First-principles data

Crystal; Symmetry; Case; measured; Functional; Remark; Result
3R-TaS2; -; sheet, 3 ML; TaS2 (P63/mmc): work function 5.6 eV; PBE+D3(BJ); -; work function 5.97 eV
A15 V3Sn; Pm-3n; -; formation enthalpy -66.9 kJ/mol (cubic, 298 K); PET-MAD-S 1.6 (machine-learned potential); -; formation energy -0.10 eV/atom
InGaS3; R32; -; InGaS3 (P61): band gap 2.73 eV (imaging spectroscopic ellipsometry); DFT (PBEsol); doubtful; "calculated widest gap near the Fermi level 0.471 eV; calculated gap between filled and empty levels 0.471 eV"
wurtzite MgS; -; neutral magnesium monovacancy, 36-atom supercell; -; DFT (PBEsol); -; "net spin moment of the cell 2 μB; largest spin moment on one atom 0.260 μB"
Pd2SbHg; Fm-3m; neutral Sb vacancy, 32-atom cell, from the pure elements; -; PET-OMAD-S (machine-learned potential); -; formation energy 1.13 eV
InAlPAs(11-20) slab; P3m1; 8.1-Å-thick slab; -; PBE+D3(BJ); -; electron affinity 3.83 eV
NiPS3; C2/m; sheet, 1L nanosheet; -; PBE+D3(BJ); not the ground state; formation energy -0.28 eV/atom
CdZnAl2Ga2O8; C2/m; -; -; HSE06@PBE; -; calculated band gap 3.25 eV
AlBN2; R3m; (11-20) surface, 7.1 Å film; -; HSE06@PBE; -; calculated smallest direct gap 3.596 eV
BiSbSe3; R3m; sheet, 3 layers; -; hybrid DFT (HSE06); doubtful; electron affinity 5.09 eV
Cd2Hg6SeSTe6; R3m; -; -; DFT (PBEsol); -; calculated band gap 0.00 eV
rock-salt PbSe; Fm-3m; -; volume 28.67 Å³/atom (298 K, diffraction); r2SCAN+rVV10; -; volume 28.9 Å³/atom
WSnTe4; Imma; -; -; DFT (r2SCAN); -; volume 32.6 Å³/atom
BiSbSTe2; R3m; -; -; PET-OMat-S+D3(BJ) (machine-learned potential); -; formation energy -0.27 eV/atom
rhodochrosite (MnCO3); R-3c; neutral C vacancy, 40-atom cell, from the pure elements; -; r2SCAN+rVV10; doubtful: it includes the strain energy of another functional's geometry; formation energy 5.13 eV
La3Pb7; Cmmm; -; -; DFT (PBEsol); -; "lattice constant a 4.730 Å; lattice constant b 25.94 Å; lattice constant c 4.812 Å; density 10.51 g/cm³; mean distance to the nearest neighbour 3.333 Å; shortest distance between two atoms 3.243 Å"
Ta2W2CN3(100) slab; Imm2; 4.4-Å-thick slab; -; DFT (PBEsol); -; surface energy 3.38 J/m2
NiCuSi; F-43m; substitutional zinc on the copper site, 1 out of 8; -; optB88-vdW; -; density of states within about 0.4 eV of the Fermi level 0.454 states/eV per atom
Sr2ZnWO6(010) slab; P21/c; 5.6-Å-thick slab; -; CHGNet 0.3.0 (machine-learned potential); -; surface energy 0.75 J/m2
TiWGe2Si2; C2; -; -; DFT-LDA; -; density of states within about 0.4 eV of the Fermi level 0.366 states/eV per atom
ordered Sn0.5Ge0.5Te; Cm; -; -; hybrid DFT (HSE06); -; calculated smallest direct gap 0.473 eV
alpha-PbF2; Pnma; (010) surface, 5.8 Å film; -; LAK; doubtful: it includes the strain energy of another functional's geometry; surface energy 0.46 J/m2
Mg3Au(0001) slab; P63/mmc; 4.3-Å-thick slab; -; DFT (PBE); -; "mean distance to the nearest neighbour 2.768 Å; distance between the film's outermost nuclei 2.819 Å; shortest distance between two atoms 2.717 Å"
InGaAlAs3; P3m1; substitutional zinc on the aluminum site, 25% Zn doping; -; DFT (PBE); -; "lattice constant a 4.148 Å; lattice constant c 10.25 Å; mean distance from the doped site to its 4 nearest neighbours 2.492 Å; change in volume per atom -0.555 %"
Nb6AlGa; Pm-3; -; -; DFT (r2SCAN); -; volume 17.3 Å³/atom
TiAl; C2/m; V substituting for Ti, 1 in 18; -; DFT (r2SCAN); -; substitution energy 0.59 eV
Sr2Pt5Cd5; Amm2; neutral strontium monovacancy, pure-element reservoirs, 36-atom supercell; -; DFT (PBEsol); -; formation energy 2.69 eV
Rh3Bi2S2; C2/m; substitutional tin on the bismuth site (site 1 of 2), 25% Sn doping; -; vdW-DF; -; density of states within about 0.4 eV of the Fermi level 0.569 states/eV per atom
TiO2; P3121; -; TiO2 (anatase, I41/amd): band gap 3.14 eV (powder, single-beam photoacoustic spectroscopy); hybrid DFT (HSE06); -; calculated band gap 5.06 eV
rock salt AlAs; Fm-3m; neutral arsenic monovacancy, 54-atom supercell, Al-rich conditions; -; DFT (r2SCAN); -; formation energy 0.33 eV
AlSb(110) slab; -; 4.4-Å-thick slab; electron affinity 3.6 eV ((110) face, photoelectric threshold minus the band gap); DFT (PBEsol); -; electron affinity 3.78 eV
ordered Sn0.25Ge0.75Te; Pm-3m; -; Sn0.25Ge0.75Te (alloy, R3m): bulk modulus 34 GPa (resonant ultrasound spectroscopy at room temperature); PET-MAD-S 1.6 (machine-learned potential); -; bulk modulus 44 GPa